Simulation summary

Q: What does rev-vdW-DF2 give for Sc4WMn5 (P4/mmm) (remark: doubtful: it includes the strain energy of another functional's geometry)?
A: The formation energy is 0.05 eV/atom.

Task: estimate the LAK result for La6C2SnSb (Fm-3m).
Answer: density of states within about 0.2 eV of the Fermi level 0.614 states/eV per atom

Q: What does r2SCAN give for Cu3Au-type PdCu3 (-1% uniaxial deformation along [111])?
A: The density of states within about 0.2 eV of the Fermi level is 0.354 states/eV per atom, the mean Fermi velocity is 7.324 10⁵ m/s, the energy relative to the unstrained cell is 0.779 meV/atom and the uniaxial stress, positive in tension is -2.018 GPa.

Task: estimate the TM result for Zr3Pd (Pm-3n).
Answer: volume 20.2 Å³/atom

Measurements on GaTe0.5Se0.5 (alloy, monoclinic, C2/m) find a band gap of 1.8 eV (nanostructure, photoluminescence).
Task: estimate the mBJ result for Ga2TeSe (Ima2).
Answer: theoretical band gap 0.35 eV

Task: estimate the r2SCAN result for Ga2Al6N4Sb3As (Cm) (+4.5% uniaxial strain along [010]).
Answer: lattice constant a 12.84 Å, lattice constant b 8.592 Å, lattice constant c 6.243 Å, density 4.403 g/cm³, mean distance to the nearest neighbour 2.164 Å and shortest distance from Sb to its first shell of neighbours 2.694 Å

Task: estimate the r²SCAN0 result for Rb2CdGeSe4 (I-4) ([100], [001] shear strain component = +4.5%).
Answer: theoretical smallest direct gap 3.369 eV

As measured, BN (F-43m) has a volume of 5.91 Å³/atom (diffraction).
Task: estimate the PBEsol result for boron nitride (BN) (R3m).
Answer: volume 5.9 Å³/atom